As measured, unstrained Ga2O3 (C2/m) has a volume of 10.44 Å³/atom (273 K, diffraction). Calculations on alpha-Ga2O3 [#167] (-2.4% biaxial strain parallel to (0001)) with PBEsol yield a cell volume per atom of 9.4 Å³/atom.

In the lab, unstrained YN (Fm-3m) shows a volume of 14.50 Å³/atom (diffraction). With SCAN, we obtain for rock-salt YN [Fm-3m] (+1.6% biaxial strain in the (001) plane) a cell volume per atom of 15.0 Å³/atom.

In the lab, unstrained PdZn (P4/mmm) shows a volume of 14.06 Å³/atom (diffraction). With PBE, we obtain for L10 PdZn (-2% uniaxial strain parallel to [100]) a cell volume per atom of 14.3 Å³/atom.

Calculations on NaLiBi2O6 [R3] with PBEsol yield a cell volume per atom of 12.6 Å³/atom.

Calculations on Ga6AsSb5 [#8] (+1% biaxial strain parallel to (001)) with WC yield a cell volume per atom of 28.5 Å³/atom.

Experimentally, unstrained NiSi (Pnma) has a volume of 12.10 Å³/atom (diffraction). With PBE, we obtain for epsilon-FeSi-type NiSi (+2% uniaxial strain parallel to [001]) a cell volume per atom of 11.6 Å³/atom.

With PBE, we obtain for HfTiSi2 [#31] (-0.75% biaxial strain parallel to (001)) a cell volume per atom of 15.9 Å³/atom.

With PBE, we obtain for Be15Zr6Fe8 [Fm-3m] a cell volume per atom of 11.7 Å³/atom.